Computed values

Compound	Space group	System	Functional	Volume [Å³ per atom]	experiment
SrSnSe2	R-3m	-	PET-OMAD-S (machine-learned potential)	28.5	-
BaMgPH	P63mc	(0001) in-plane biaxial strain of -2%	PBEsol	21.8	-
Al4InP4Sb	I-4	-	HSE06	23.0	-
ordered Mg0.5Zn0.5Se	R3m	(0001) in-plane biaxial strain of -2.4%	r²SCAN	23.7	-
Ba4Hg2BiAsSb2	Pm	-	PBEsol	35.1	-
HfO2	C2/m	-	HSE06	14.6	HfO2 (P21/c): volume = 11.53 Å³/atom (diffraction)
SmIr2Sn2	I4/mmm	-	PBEsol	21.3	-
Hf3ZrC2S2	P3m1	-	PBEsol	14.6	-
Sn3GeSi2	Imm2	-	r2SCAN+rVV10	27.4	-
BaSrLu2Se6	Cm	-	PBEsol	29.9	-
CaCo2SiSb	I4mm	-2.4% biaxial strain in the (001) plane	PBEsol	16.3	-
Ca2MgZnGa4Al2	C222	-	HSE06	20.4	-